First-principles data

At the r2SCAN level, TiNbMo6 in P4/mmm shows an electronic DOS in a window of about ±0.2 eV centered on the Fermi energy of 0.580 states/eV per atom.
According to EAM (force field), PtCoAl in P$\bar{6}$2m has a min. optical phonon freq. at Γ (imag. as negative) of 27.53 cm^-1.
At the r2SCAN level, PtCu$_3$ in Pmm2 shows a reflectance at 589 nm of 61.73 %, a refractive index n (λ = 589 nm) of 2.488, an optical extinction coefficient at a wavelength of 589 nm of 3.720 and an optical extinction coefficient at a wavelength of 193 nm of 1.679.
According to optB88-vdW, Pt$_3$Rh$_3$Al$_2$ in Pmmm has an electronic DOS in a window of about ±0.2 eV centered on the Fermi energy of 0.700 states/eV per atom.
At the HSE12 level, SnGe$_2$SiSe$_8$ in P$\bar{4}$ ((100)-plane biaxial strain: +1%) shows a computed minimum direct band gap of 3.024 eV.
At the HSE12 level, SrGe$_2$Te$_3$ in P$\bar{3}$m1 shows an elastic stiffness coefficient c$_{13}$ of 32.52 GPa, an elastic stiffness coefficient c$_{33}$ of 81.28 GPa, an elastic stiffness coefficient c$_{44}$ of 46.24 GPa, a Poisson's ratio from the Hill-averaged bulk and shear moduli of 0.212, a polycrystalline longitudinal sound velocity of 3.979 km/s and a polycrystalline transverse sound velocity of 2.404 km/s.
At the r2SCAN level, K$_2$I$_3$BrF$_2$ in I4mm shows a cell volume per atom of 32.3 Å3/atom.
According to PBEsol, BeK2SiTeSe3 in P1 has a reciprocal of the direction-averaged inverse hole effective mass of 0.589 m_0.
Experimentally, C4H11NO2S (Pmn21) has a volume of 8.89 Å³/atom (100 K, diffraction). At the r²SCAN+D3(BJ) level, C$_4$H$_{11}$NO$_2$S in Pmn2$_1$ shows a cell volume per atom of 8.4 Å3/atom.
At the PET-OMat-S (machine-learned potential) level, TiTa3Co8 in P3m1 shows a min. optical phonon freq. at Γ (imag. as negative) of 45.42 cm^-1.
Experiment gives unstrained PbWO4 (scheelite, I41/a) a band gap of 3.9 eV. According to BEEF-vdW, lead tungstate (PbWO$_4$) in I4$_1$/a (with the lattice vectors of CaWO$_4$) has a computed minimum direct band gap of 2.961 eV.
According to EAM (force field), Pt4PdFe7 in P-1 has a cell volume per atom of 12.4 Å3/atom.